Simulation summary

| Crystal | Symmetry | Method | Calculated least direct gap [eV] | observed |
|---|---|---|---|---|
| alpha-V<sub>2</sub>O<sub>5</sub> | Pmmn | r2SCAN0 | 5.00 | smallest direct gap 2.3 eV (powder, diffuse reflectance) |